Simulation summary

## CaBe4CN2 (space group Amm2)
r²SCAN results
heat of formation: -0.87 eV atom⁻¹

## AcBiOS2 (space group P4/nmm)
vdW-DF3-opt2 results
ρ: 7.20 g/cm^3
formation energy ΔEcp relative to the most competing phases: -4 meV atom⁻¹

## Mg2Pd6Pt (space group No. 136)
r²SCAN results
shear modulus: 54 GPa
Young's modulus: 146 GPa

## BiCuNi2O4 (space group No. 11), treated as non-magnetic
r²SCAN+rVV10 results
volume per atom: 11.6 Å3/atom

## BiRuTaO7 (space group P1)
r²SCAN+rVV10 results
remark: the magnetic order is undecided
highest magnetic moment on any atom: 1.24 Bohr magnetons
Js: 0.03 T
absolute spin polarisation at the Fermi level: 59 %

## manganese difluoride (space group No. 60), (110) surface
r²SCAN+U results
surface energy per unit area: 0.60 J/m^2

## La2CoSn4 (space group Amm2), double counting: fixed, kelvin: 600
PBEsol+DMFT at 600 K with a fixed double counting results
magnetic-ion PDOS normalized to the total DOS at the poorer DMFT gap edge (0 when the gap is absent or determined by a wide band): 0.00 %

## HNTi6 (space group No. 163)
r²SCAN results
K0: 145 GPa

## ThTi6N2 (space group P21212), no spin
r²SCAN results
heat of formation: -0.94 eV atom⁻¹

## Na7VO6 (space group P213)
HSE results
computed VBM–CBM gap: 3.57 eV

## BiGaS5Ti (space group No. 2)
r²SCAN+rVV10 results
volume per atom: 22.1 Å3/atom

## Cs2K2LiInSn3 (space group Cc)
r²SCAN results
ρ: 3.71 g/cm^3
formation energy ΔEcp relative to the most competing phases: 10 meV atom⁻¹
E_coh: 2.22 eV atom⁻¹

## CoAlB3O7(OH) (space group P21/m)
HSE results
computed VBM–CBM gap: 4.18 eV

## LaTi7O12 (space group Pca21)
r²SCAN+U results
heat of formation: -3.17 eV atom⁻¹

## nickel disulfide (space group No. 58)
r²SCAN results
min ω_opt(Γ): 124 cm-1
maximum phonon frequency ω_max at the Gamma point (no NAC): 496 cm-1
measured: NiS2 (Pa-3): highest zone-centre phonon = 490 cm⁻¹ (Raman)

## N3Nd2Zr3 (space group No. 11)
r²SCAN results
remark: 4f moments left out
net magnetic moment μ: 0.00 Bohr magnetons per atom

## B3CoRe2Sc (space group No. 63)
r²SCAN results
volume per atom: 10.4 Å3/atom

## S (space group P2/c)
r²SCAN+D4 results
net magnetic moment μ: 0.00 Bohr magnetons per atom

## Al2O7SiSr2 (space group No. 4)
r²SCAN results
net magnetic moment μ: 0.00 Bohr magnetons per atom

## TlI-type tin(II) sulfide
HSE results
computed VBM–CBM gap: 0.56 eV
measured: SnS (orthorhombic distorted rocksalt): band gap = 1.1 eV

## BMn2N (space group No. 194)
r²SCAN results
highest magnetic moment on any atom: 2.62 Bohr magnetons
Js: 0.00 T
absolute spin polarisation at the Fermi level: 0.00 %
min(E_non-FM) − EFM: -113 meV per magnetic atom

## CaCu3Re4O12 (space group Im-3)
r²SCAN+U results
shear modulus: 88 GPa
Young's modulus: 234 GPa

## Cu3MoO6 (space group No. 2)
r²SCAN results
ρ: 5.68 g/cm^3
formation energy ΔEcp relative to the most competing phases: 99 meV atom⁻¹
E_coh: 4.63 eV atom⁻¹

## Mn3Pd (space group Pmmn)
r²SCAN results
K0: 105 GPa